{"formula": "BaMgS2O8", "sg": "R-3", "case": "+2.4% biaxial strain in the (10-10) plane, other dimensions held", "xc": "DFT (PBEsol)", "calculated minimum direct band gap [eV]": 5.922}
{"formula": "orthorhombic TaPd2", "sg": "Immm, #71", "case": "(100) biaxial strain, ε = -2.25%", "xc": "DFT-LDA", "remark": "without LO-TO splitting", "ω_max(Γ) [1/cm]": 238}
{"formula": "wurtzite MgSe", "sg": "P63mc", "xc": "PET-OMat-S (machine-learned potential)", "ΔEf [eV per atom]": -1.3, "measured": "MgSe (Fm-3m): formation enthalpy = -293 kJ/mol (powder, tabulated experimental enthalpy)"}
{"formula": "Ti4Se5", "sg": "I4/m", "xc": "HSE06 hybrid DFT", "atomic volume [Å3/atom]": 18}